Computed values

In the lab, Ti (P63/mmc) shows a volume of 17.64 Å³/atom (diffraction).
Task: estimate the DFT-r2SCAN result for Ti (P6/mmm).
Answer: volume 17.0 Å³/atom